Computed values

[MS-PBEl] V4GaSi (vanadium gallium silicide) (P4/mmm): calculated electronic band gap = 0.00 eV
[LDA] Ag-In compound Ag8In3 (C2/m), (100) surface plane, 13.5 Å slab: workfunction = 4.25 eV
[HSE12s] Sr3NbTi2O9 (strontium niobium titanium oxide) (P-3m1), point defect Ti_Sr^{0} (site 2 of 2), supercell of 30 atoms: average DOS within approximately ±0.4 eV of the Fermi level = 0.188 states/eV per atom
[r2SCAN+D3(BJ)] CsYZnTe3 (cesium yttrium zinc telluride) (Cmcm), point defect Ca_Y, 1 out of 6 (remark: doubtful: it includes the strain energy of another functional's geometry): substitution energy = 1.19 eV
[r2SCAN+D3(BJ)] Bi2Sb2S3Te3 (Pm), 2D form, thickness of 2 layers: electron effective mass = 0.15 m₀
[BEEF-vdW] Sn2Ge2Si9C (Cm) (remark: doubtful: it includes the strain energy of another functional's geometry): formation energy from the elements = 0.21 eV per atom
[HSE06] Ge2Si(100) (C2), d_slab = 8.3 Å, hydrogen termination: film thickness t between the outermost non-hydrogen atom centers = 7.720 Å, shortest distance between non-H atoms = 2.342 Å
[r2SCAN] MgVO3 (magnesium vanadium oxide) (Cmcm), point defect Mo_Mg, with 16.7% molybdenum: total magnetization of the cell = 8 μB, max. atomic spin moment ms = 1.937 μB
[r2SCAN] CoPdGe4 (R-3m), Ga substituting for Co, 1 in 4: a-axis length = 4.047 Å, c-axis length = 21.54 Å, average distance from the dopant site to its 8 nearest neighbors = 2.632 Å, per-atom volume change ΔV/V0 = 4.132 %
[HSE06] zinc diphosphide (Pna21): E_onset (α = 10 μm⁻¹) = 3.048 eV, reflectance (589 nm) = 27.33 %, refractive index n (λ = 589 nm) = 3.191, optical constant k at λ = 589 nm = 0.000, refractive index n (λ = 193 nm) = 2.537, optical constant k at λ = 193 nm = 2.654; vs experiment: ZnP2 (P41212): refractive index = 3.28 (single crystal, at 632.8 nm, in the basal plane, 293 K)
[r2SCAN+SOC] Ta-W-Mo compound Ta3W2Mo2 (P-1), (010) surface plane, 11.9 Å slab (remark: doubtful: it includes the strain energy of another functional's geometry): γ_surf = 3.48 J/m^2
[HSE06] La-Pt-Sn compound La2Pt3Sn (P63/mmc), point defect Al_Sn, 1 out of 6: average DOS within approximately ±0.4 eV of the Fermi level = 0.535 states/eV per atom
[MS-B86bl] BaSrSi (F-43m), (110) surface, 10.9 Å film: electron affinity χ = 2.04 eV
[PBEsol] CuBSTe (I212121): polycrystalline transverse sound velocity = 2.767 km/s, Debye temperature from elastic wave velocities = 357.2 K
[r2SCAN] Sr3Cd2P4 (strontium cadmium phosphide) (C2/m), point defect Ge_P (8-fold site), 1 out of 16 (remark: doubtful: the moment doesn't fit the electron count, so bands are partly filled on this k-mesh): total magnetization of the cell = 0.555 μB, max. atomic spin moment ms = 0.092 μB
[r2SCAN+D3(BJ)-ATM] Au-Cu-Zn compound AuCuZn2 (Pmmn), (100) surface plane, 11.0 Å slab: average DOS within approximately ±0.2 eV of the Fermi level = 0.320 states/eV per atom